Simulation summary

compound; space group; theory; remark; result; experiment
cubic perovskite strontium titanium trioxide; -; LDA; -; lattice constant a 3.854 Å; a = 3.905 Å (cubic perovskite, bulk)
211 MAX phase Ta₂AlC; -; B3LYP; -; "lattice constant a 3.119 Å; lattice constant c 13.845 Å"; a = 3.07, c = 13.8 Å (MAX phase)
chalcopyrite copper aluminum selenide; -; rVV10; -; "lattice constant a 5.686 Å; lattice constant c 11.216 Å"; a = 5.617, c = 10.92 Å (chalcopyrite, 298 K)
cubic Laves phase LaIr₂; -; PBEsol; -; lattice constant a 7.638 Å; a = 7.688 Å (C15 Cu2Mg type)
CsDyCdSe3; Cmcm; r²SCAN+D4; -; "lattice constant a 4.250 Å; lattice constant b 15.984 Å; lattice constant c 11.098 Å"; a = 4.242, b = 15.827, c = 11.083 Å (153 K, diffraction, on the paper's own axes)
monoclinic niobium(V) fluoride (NbF₅); C2/m, #12; LAK; -; "lattice constant a 9.358 Å; lattice constant b 14.189 Å; lattice constant c 4.862 Å; cell angle β 98.96 degrees"; a = 9.486, b = 14.297, c = 4.989 Å (single crystal, 100 K, single-crystal XRD, on the paper's own axes)
hydroxyl topaz (Al₂SiO₄(OH)₂); Pnma, #62; PBEsol; -; "lattice constant a 8.980 Å; lattice constant b 8.549 Å; lattice constant c 4.664 Å"; -
B4C; Cm; revTPSS; -; "lattice constant a 8.751 Å; lattice constant b 5.581 Å; lattice constant c 5.033 Å; cell angle β 118.75 degrees"; -
NaInTe2; I4/mcm; HSE06; -; "lattice constant a 8.358 Å; lattice constant c 7.237 Å"; a = 8.33 Å
orthorhombic ferrous orthotitanate (Fe₂TiO₄); Imma, #74; HSEsol; -; "lattice constant a 5.805 Å; lattice constant b 5.904 Å; lattice constant c 8.788 Å"; -
Cs; Fm-3m; r²SCAN+D3; -; lattice constant a 7.854 Å; -
Cu3Au-type PtCu₃; -; optB88-vdW; -; lattice constant a 3.729 Å; a = 3.682 Å (ordered Cu3Au type)
tetragonal lithium gadolinium tetrafluoride (LiGdF₄); I4₁/a, #88; BEEF-vdW; -; "lattice constant a 5.311 Å; lattice constant c 11.178 Å"; -
uvarovite (Ca₃Cr₂Si₃O₁₂); -; LAK; -; lattice constant a 12.064 Å; a = 11.97 Å (uvarovite)
C40 VSi2; P6422; OFR2; -; "lattice constant a 4.526 Å; lattice constant c 6.325 Å"; a = 4.562 Å (hexagonal)
ScNi; Pm-3m; revTPSS; -; lattice constant a 3.130 Å; a = 3.171 Å (CsCl type)
CsCl-type ErAu; -; HSEsol; -; lattice constant a 3.515 Å; a = 3.527 Å (diffraction)
Ga4SnS7; Pc; optB88-vdW; -; "lattice constant a 7.333 Å; lattice constant b 6.417 Å; lattice constant c 12.546 Å; cell angle β 106.67 degrees"; a = 7.269, b = 6.361, c = 12.408 Å (293 K, X-ray diffraction, on the paper's own axes)
Heusler Rh2CuSn; Fm-3m; r2SCAN; -; lattice constant a 6.158 Å; a = 6.146 Å (Heusler)
orthorhombic PrLuSe₃; Cmcm, #63; vdW-DF3-opt2; -; "lattice constant a 4.018 Å; lattice constant b 13.001 Å; lattice constant c 9.923 Å"; a = 4.005, b = 12.996, c = 9.865 Å (single crystal, 193 K, single-crystal X-ray diffraction, on the paper's own axes)
cubic Co₂VGa; Fm3̄m, #225; LAK; -; lattice constant a 5.844 Å; a = 5.779 Å (Heusler)
monoclinic FeTe₂O₅Br; P2₁/c, #14; revPBE; it relaxed far from the starting structure; "lattice constant a 17.388 Å; lattice constant b 6.756 Å; lattice constant c 15.138 Å; cell angle β 102.95 degrees"; -
orthorhombic calcium magnesium silicide (CaMgSi); Pnma, #62; vdW-DF2; -; "lattice constant a 7.544 Å; lattice constant b 4.453 Å; lattice constant c 8.382 Å"; a = 7.482, b = 4.432, c = 8.313 Å (on the paper's own axes)
hcp cobalt metal; P6₃/mmc, #194; vdW-DF-cx; -; "lattice constant a 2.463 Å; lattice constant c 3.977 Å"; a = 2.51, c = 4.1 Å (α, hcp)
triclinic La₄Cu₆MnS₁₀; P1̄, #2; optB86b-vdW; -; "lattice constant a 6.517 Å; lattice constant b 7.296 Å; lattice constant c 8.794 Å; cell angle α 83.35 degrees; cell angle β 74.29 degrees; cell angle γ 89.84 degrees"; -
orthorhombic bismuth orthotantalate; -; r²SCAN+D3; -; "lattice constant a 5.639 Å; lattice constant b 11.750 Å; lattice constant c 4.963 Å"; a = 5.638, b = 11.773, c = 4.961 Å (diffraction, on the paper's own axes)
hexagonal YbAgGe; P6̄2m, #189; vdW-DF3-opt2; -; "lattice constant a 7.073 Å; lattice constant c 4.232 Å"; a = 7.052, c = 4.139 Å (diffraction)
hexagonal BaV₆O₁₁; P6₃/mmc, #194; r²SCAN+D4; -; "lattice constant a 5.790 Å; lattice constant c 13.188 Å"; -
Na2IrO3; C2/m; r²SCAN+D3; -; "lattice constant a 5.450 Å; lattice constant b 9.417 Å; lattice constant c 5.500 Å; cell angle β 109.65 degrees"; a = 5.43, b = 9.4, c = 5.61 Å (single crystal, single-crystal XRD, on the paper's own axes)
FeB-type YPt; Pnma, #62; HSE06; -; "lattice constant a 7.016 Å; lattice constant b 4.528 Å; lattice constant c 5.556 Å"; -
LuSi; Cmcm; PBEsol; -; "lattice constant a 4.096 Å; lattice constant b 10.155 Å; lattice constant c 3.722 Å"; a = 4.15, c = 3.75 Å (on the paper's own axes)
δ-Er2S3; P21/m; PBE; -; "lattice constant a 10.112 Å; lattice constant c 17.551 Å; cell angle β 98.62 degrees"; -